With r²SCAN, we obtain for the (0001) surface of SrHg3 (P63/mmc) (7.6 Å film) a ⟨dNN⟩ of 3.281 angstrom, an extent of the slab's atomic coordinates along the surface normal of 5.447 angstrom and a shortest interatomic distance d_min of 3.162 angstrom. As measured, Cd2P3I (Cc) has a volume of 23.74 Å³/atom (diffraction). With PET-OMat-S+D3(BJ) (machine-learned potential), we obtain for monoclinic Cd2P3I (C2/c) a volume per atom of 23.4 Å^3/atom. With r²SCAN, we obtain for HfNb5B4 (P4/m) a formation enthalpy of -0.66 eV/atom. Calculations on an atomically thin sheet of rhombohedral InGaSSe2 (R3m) (3L) with r²SCAN+D3(BJ) yield a cleavage energy of 0.43 J/m^2. Calculations on a Ru atom occupying a Fe lattice site (RuFe) in orthorhombic Zr3Fe (Cmcm) (substitution level 1/6) with HSE yield a substitution energy of -2.15 eV. Calculations on the orthorhombic Rb2PdF3Br(110) surface (Amm2) (5.4 Å slab) with GGA-PBEsol (remark: doubtful: the cells may differ in a second way, such as a distortion that only some of them made, so their differences needn't come from the stated change) yield a computed min. direct gap of 1.397 eV. With GAM, we obtain for an Au atom occupying a Pt lattice site (AuPt) (12-fold site) in tetragonal Pt5Sn2 (P4/mmm) (substitution level 1/20) a density of states within about 0.4 eV of the Fermi energy of 0.282 states/eV per atom. Calculations on the trigonal Rb2MgFeH6(11-20) surface (P-3m1) (6.0 Å slab) with HSE12s yield an EA of 1.37 eV. With GGA-PBEsol, we obtain for a neutral Ru-site vacancy (VRu) in double perovskite Sr2GdRuO6 (40 atoms per supercell) (remark: not the ground state) an avg. 1NN radial relaxation around the defect (+ outward, − inward) of 0.192 angstrom and a max. displacement of host atoms of 0.526 angstrom. With PBEsol+DMFT, we obtain for an atomically thin sheet of orthorhombic CrSeI (Pmmn) (1L nanosheet) a largest lasting magnetic moment of any d shell in the paramagnetic regime of 3.276 Bohr magnetons and a largest instantaneous d-electron local moment of 3.473 Bohr magnetons. Calculations on the hexagonal ZrNiGe(11-20) surface (P63mc) (8.1 Å slab) with LDA yield a computed electronic band gap of 0.00 eV. Calculations on the orthorhombic FeSb2(001) surface (Pnnm) (6.2 Å slab) with GGA-PBEsol (remark: doubtful) yield an electron work function of 4.32 eV. Calculations on the monoclinic LaCN2F(110) surface (P21/m) (9.4 Å slab) with r²SCAN yield an EA of 2.13 eV. With vdW-DF-C09, we obtain for a K atom occupying a Sr lattice site (KSr) (16-fold site) in rhombohedral Sr5Ga9 (R-3m) (substitution level 1/10) a density of states within about 0.4 eV of the Fermi energy of 0.413 states/eV per atom. Calculations on a sheet of SbVS4 (C2/m) (1 layer) with r²SCAN+rVV10 yield a density of states within about 0.2 eV of the Fermi energy of 0.320 states/eV per atom, a near-EF spin polarization of 80.45 % and a largest local spin magnetic moment μ_spin of 1.617 Bohr magnetons. Calculations on Mg3TiRh4 (R-3m) with r²SCAN yield a formation enthalpy of -0.69 eV/atom.